DFT results

When the (110) NbRhSb surface (space group F-43m, No. 216) (6.5 Å thick layer) is calculated with DFT-r2SCAN, the spin polarisation near the Fermi level is -50.72 %. We ran N12 on the (010) CdHg2Te3 surface (space group Cc, No. 9) (20.7 Å thick layer) and found that its electron affinity is 4.37 eV. When the (110) BaIn3Bi2 surface (space group C2/m, No. 12) (10.6 Å thick layer) is calculated with v2-sregTM, the work function is 3.52 eV. When Cd incorporated on the Na sublattice in ordered Cs0.5Rb0.5NaS (space group P4mm, No. 99) (site fraction 1/8) is calculated with DFT-HSE06, the substitution energy is 2.21 eV. We ran DFT-r2SCAN on CaMg2Au2 (space group I4/mmm, No. 139) and found that its lattice constant a is 4.241 Å and its lattice constant c is 12.36 Å. We ran DFT-r2SCAN on L11 PdAg (space group R-3m) and found that its density of states within about 0.4 eV of the Fermi level is 0.431 states/eV per atom. We ran DFT-r2SCAN on the (100) LaPdNiSb2 surface (space group P4/nmm, No. 129) (4.6 Å thick layer) and found that its mean distance to the nearest neighbour is 2.651 Å, its distance between the film's outermost nuclei is 2.991 Å and its shortest distance between two atoms is 2.536 Å. When Sb incorporated on the Si sublattice in MnFeSi2 (space group Fm-3m, No. 225) (site fraction 1/16) is calculated with DFT-r2SCAN, the density of states within about 0.4 eV of the Fermi level is 0.709 states/eV per atom. We ran DFT-r2SCAN on Ti5B6 (space group Cmmm) and found that its lattice constant a is 3.037 Å, its lattice constant b is 22.21 Å and its lattice constant c is 3.264 Å. When a neutral In antisite on the Al site in ordered In0.75Al0.25N (space group Pmn2_1, No. 31) (32 atoms per supercell) is calculated with DFT-PBEsol, the calculated widest gap near the Fermi level is 0.244 eV and the calculated gap between filled and empty levels is 0.244 eV. When Ga substituting for Fe in Co2FeSi (space group Fm-3m) (1 in 8) is calculated with BEEF-vdW, the density of states within about 0.4 eV of the Fermi level is 0.975 states/eV per atom, the spin polarisation near the Fermi level is -64.95 %, the net spin moment of the cell is 40.22 μB and the largest spin moment on one atom is 2.819 μB. When GaAlSe3 (space group C2/m, No. 12) is calculated with PBEsol+D3(BJ), the calculated band gap is 1.27 eV. When the (101) CrRh2 surface (space group I4/mmm, No. 139) (12.9 Å thick layer) is calculated with DFT-r2SCAN, the surface energy is 2.56 J/m2. When the (11-20) VCu2 surface (space group P6/mmm, No. 191) (8.3 Å thick layer) is calculated with OFR2, the work function is 4.94 eV. We ran optPBE-vdW on a substitutional Fe atom in body-centered cubic niobium (site fraction 1/32) and found that its substitution energy is 0.05 eV. We ran SevenNet-l3i5 (machine-learned potential) on NbAl2W12 (space group I4/m, No. 87) and found that its elastic Debye temperature is 291.5 K. When a thin film exposing the (100) face of BaRhPdSb2 (thickness ≈ 9 Å, indices referred to the ordered cell, Ni substituted for the outermost Rh) is calculated with DFT-PBEsol, the work function is 3.83 eV. We ran DFT-r2SCAN on a neutral vacancy on the C sublattice (next to 6 Mo) in NbMo3Al2C2 (space group P3m1, No. 156) (32 atoms per supercell) and found that its mean outward shift of the defect site's first shell of neighbours is -0.116 Å and its largest shift of a host atom is 0.123 Å. We ran DFT-PBEsol on a neutral C interstitial in Ni6InSn (space group P-6m2) (24-atom cell, from the pure elements) and found that its defect formation energy is -0.05 eV. We ran HSE12 on the (11-20) surface of MgPbF6 (space group R-3) (8.0 Å film) and found that its calculated band gap is 5.25 eV. We ran DFT-r2SCAN on the (100) rutile lead dioxide surface (7.5 Å thick layer) and found that its surface energy is 0.95 J/m2. We ran DFT-r2SCAN on the (100) surface of K2HgSnSe4 (space group I-42m) (12.0 Å film) and found that its electron affinity is 3.73 eV. We ran r2SCAN+rVV10 on the neutral O interstitial in ordered Mg0.375Zn0.625S0.625Te0.375 (space group P3m1, No. 156) (supercell size: 48 atoms, reference: pure elements) (remark: doubtful: it includes the strain energy of another functional's geometry) and found that its defect formation energy is -2.16 eV. We ran DFT-HSE06 on the (100) tetragonal CePdAl3 surface (6.4 Å thick layer) and found that its density of states within about 0.2 eV of the Fermi level is 0.871 states/eV per atom. We ran DFT-r2SCAN on a neutral La interstitial in LaPd4Al (space group Cmmm) (36-atom cell, from the pure elements) and found that its defect formation energy is 2.10 eV. When a neutral vacancy on the O sublattice (site 1 of 2) in LiGaMn2O6 (space group R3, No. 146) (40 atoms per supercell) is calculated with DFT-PBEsol, the net spin moment of the cell is 24 μB and the largest spin moment on one atom is 2.869 μB. We ran optPBE-vdW on germanium selenide (GeSe) (space group P6_3/mmc, No. 194) and found that its density of states within about 0.4 eV of the Fermi level is 0.203 states/eV per atom. We ran DFT (LDA) on Hg incorporated on the Zn sublattice in PtAu2Zn (space group P4mm, No. 99) (site fraction 1/8) and found that its density of states within about 0.4 eV of the Fermi level is 0.308 states/eV per atom. When Al substituting for Ga in CuGaO2 (space group Pna21) (1 in 8) is calculated with HSE12, the calculated widest gap near the Fermi level is 1.693 eV and the calculated gap between filled and empty levels is 1.693 eV. Measurements on undoped CuGaO2 (Pna21) find a band gap of 1.47 eV (powder, diffuse reflectance absorption edge). When the (010) ordered Cd0.75Zn0.25Se0.75Te0.25 surface (space group Cm, No. 8) (6.4 Å thick layer) is calculated with r2SCAN+rVV10 (remark: doubtful: it includes the strain energy of another functional's geometry), the surface energy is 0.41 J/m2. When Ag2CuSbSe4 (space group I-42m) is calculated with DFT-r2SCAN, the energy of formation is -0.16 eV/atom. We ran AM05 on Sb incorporated on the Si sublattice in magnesium orthosilicate (Mg2SiO4) (space group P-3m1, No. 164) (site fraction 1/6) (remark: doubtful: it includes the strain energy of another functional's geometry) and found that its substitution energy is 6.48 eV.